DFT results

Formula & Space group & Theory & Formation enthalpy [eV/atom] & measured \\
\hline
LiMgH3 & R-3 & DFT-r2SCAN & -0.33 & - \\
Mn3CoGa2 & Cmmm & DFT-r2SCAN & -0.25 & - \\
Ge$_5$RuO$_{12}$ & #65 & DFT-r2SCAN & -1.70 & - \\
BeAl2Ge2As4 & I41/amd & r²SCAN+rVV10 & -0.27 & - \\
Re$_3$IrN & #187 & DFT-r2SCAN & -0.07 & - \\
NiSb2O4 & P21/c & r²SCAN+U+rVV10 & -1.30 & - \\
CaMn2Au4 & I4/mmm & DFT-r2SCAN & -0.53 & - \\
Mg$_2$Al$_4$ZrSiN$_8$ & #1 & r²SCANh & -1.50 & - \\
NiGa$_2$Nb$_8$Te$_8$ & #23 & r²SCAN+rVV10 & -0.51 & - \\
rock-salt YO & - & DFT-r2SCAN & -2.99 & - \\
Cs5Fe3O6 & P212121 & r²SCAN+U & -1.56 & - \\
Li$_7$Fe$_4$Co$_4$As$_8$ & #25 & DFT-r2SCAN & -0.43 & - \\
Zr2CrSi2 & P4/mbm & DFT-r2SCAN & -0.69 & - \\
ScZr$_3$N$_5$ & #8 & DFT-r2SCAN & -1.83 & - \\
Sb$_2$Po$_2$Se & #166 & rev-vdW-DF2 & -0.13 & - \\
Y$_2$TaPdS$_6$ & #11 & r²SCAN+rVV10 & -1.58 & - \\
Hf$_2$Fe$_9$Ge$_4$Si$_2$ & #166 & DFT-r2SCAN & -0.28 & - \\
Fe$_4$C & #178 & DFT-r2SCAN & 0.15 & - \\
W2CrCu3 & Pma2 & DFT-r2SCAN & 0.09 & - \\
TiAg$_7$ & #225 & DFT-r2SCAN & 0.12 & - \\
TiSbTe4 & P3 & r²SCAN+rVV10 & -0.44 & - \\
ZrNH & #216 & DFT-r2SCAN & -1.29 & - \\
Sr$_2$CoPdO$_4$ & #31 & r²SCAN+U & -2.05 & - \\
Fr$_2$RaSrBi$_2$ & #26 & r²SCAN+rVV10 & -0.84 & - \\
LuFe$_2$GeC & #63 & DFT-r2SCAN & -0.36 & - \\
ZrTa2O6 & P21/c & DFT-HSE06 & -2.98 & - \\
Sr4O2(SO4)S & P1 & DFT-r2SCAN & -2.50 & - \\
Au$_2$Si$_3$Bi & #2 & DFT-r2SCAN & 0.05 & - \\
FeB & #63 & DFT-PBEsol & -0.44 & FeB (Pnma): formation enthalpy = -71.2 kJ/mol (powder, 298 K) \\
SrIn$_2$RuO$_6$ & #146 & DFT-r2SCAN & -1.91 & - \\
Sc$_3$Pt$_3$Si$_2$ & #63 & DFT-r2SCAN & -1.21 & - \\
CaMgGe$_2$ & #14 & DFT-r2SCAN & -0.39 & - \\